Calculated properties

Compound & Symmetry & System & measured & Theory & Remark & Result \\
\hline
tetragonal MnNi5Pd6 & P4/mmm & - & - & PET-OMat-S (machine-learned potential) & - & elastic tensor component C44 104.8 GPa \\
trigonal S5TeZn6 & P3m1 & - & - & DFT (PBEsol) & - & elastic tensor component C44 26.18 GPa; Poisson's ratio from the Hill-averaged bulk and shear moduli 0.308; aggregate compressional wave velocity VP 4.992 km s⁻¹; polycrystalline shear wave velocity 2.627 km s⁻¹; Debye temperature (elastic) 319.2 K \\
Cu & Fm-3m & - & C44 = 75.3 GPa (fcc, single crystal, 298 K), Poisson's ratio = 0.35 (fcc, 293 K), longitudinal speed of sound = 4.8 km/s (ultrasound), transverse speed of sound = 2.26 km/s (polycrystal, 293 K), Debye temperature = 310 K (fcc, approximate, temperature dependent) & DFT (LDA) & - & elastic tensor component C44 114.3 GPa; Poisson's ratio from the Hill-averaged bulk and shear moduli 0.341; aggregate compressional wave velocity VP 5.534 km s⁻¹; polycrystalline shear wave velocity 2.716 km s⁻¹; Debye temperature (elastic) 409.6 K \\
trigonal ordered In0.5Al0.5P0.5Sb0.5 & P3m1 & - & - & MACE-MPA-0 (machine-learned potential) & - & elastic tensor component C44 22.33 GPa \\
tetragonal ordered AlP0.5As0.5 & P-4m2 & lattice parameters set to Ga2PAs values & - & MACE-MPA-0 (machine-learned potential) & - & elastic tensor component C44 54.64 GPa; Poisson's ratio from the Hill-averaged bulk and shear moduli 0.297; aggregate compressional wave velocity VP 6.902 km s⁻¹; polycrystalline shear wave velocity 3.711 km s⁻¹; Debye temperature (elastic) 438.9 K \\
cubic Ni3Sb & Pm-3m & - & - & DFT (r2SCAN) & - & elastic tensor component C44 72.33 GPa; Poisson's ratio from the Hill-averaged bulk and shear moduli 0.341; aggregate compressional wave velocity VP 5.298 km s⁻¹; polycrystalline shear wave velocity 2.603 km s⁻¹; Debye temperature (elastic) 374.1 K \\
Ba2ZrPbO6 & P4/mmm & - & - & MACE-MPA-0 (machine-learned potential) & - & elastic tensor component C44 60.08 GPa; Poisson's ratio from the Hill-averaged bulk and shear moduli 0.272; aggregate compressional wave velocity VP 5.536 km s⁻¹; polycrystalline shear wave velocity 3.100 km s⁻¹; Debye temperature (elastic) 408.4 K \\
t-Te & - & - & C44 = 31.4 GPa (trigonal, adiabatic), Poisson's ratio = 0.33 (hexagonal), longitudinal speed of sound = 2610 m/s (hexagonal, 293 K), transverse speed of sound = 1.41 km/s (polycrystal, 98% dense, ultrasonic pulse-echo), Debye temperature = 152 K (compiled low-temperature limit) & DFT (LDA) & - & elastic tensor component C44 60.85 GPa; Poisson's ratio from the Hill-averaged bulk and shear moduli 0.254; aggregate compressional wave velocity VP 3.647 km s⁻¹; polycrystalline shear wave velocity 2.095 km s⁻¹; Debye temperature (elastic) 220.2 K \\
fcc Al & - & - & C44 = 28.3 GPa (at room temperature, on a single crystal), Poisson's ratio = 0.34 (face-centered cubic), longitudinal speed of sound = 6220 m/s, or 6.22 km/s, transverse speed of sound = 3.04 km/s (approximate), Debye temperature = 390 K (fcc, calorimetric) & DFT (r2SCAN) & - & elastic tensor component C44 48.19 GPa; Poisson's ratio from the Hill-averaged bulk and shear moduli 0.295; aggregate compressional wave velocity VP 7.332 km s⁻¹; polycrystalline shear wave velocity 3.951 km s⁻¹; Debye temperature (elastic) 522.0 K \\
trigonal LuO3Y & P3m1 & - & - & MACE-MPA-0+D3(BJ) (machine-learned potential) & - & elastic tensor component C44 91.31 GPa; Poisson's ratio from the Hill-averaged bulk and shear moduli 0.343; aggregate compressional wave velocity VP 5.467 km s⁻¹; polycrystalline shear wave velocity 2.670 km s⁻¹; Debye temperature (elastic) 379.7 K \\
tetragonal ordered HgS0.5Te0.5 & P-4m2 & lattice parameters set to Cd2STe values & - & DFT (PBEsol) & doubtful & elastic tensor component C44 3.20 GPa; Poisson's ratio from the Hill-averaged bulk and shear moduli 0.446; aggregate compressional wave velocity VP 2.872 km s⁻¹; polycrystalline shear wave velocity 0.899 km s⁻¹; Debye temperature (elastic) 99.25 K \\
trigonal AlAs2Ga2P & P3m1 & - & - & GFN1-xTB (tight binding) & - & elastic tensor component C44 28.26 GPa; Poisson's ratio from the Hill-averaged bulk and shear moduli 0.276; Vickers hardness predicted by an empirical model 4.743 GPa; aggregate compressional wave velocity VP 4.913 km s⁻¹; polycrystalline shear wave velocity 2.731 km s⁻¹; Debye temperature (elastic) 319.3 K \\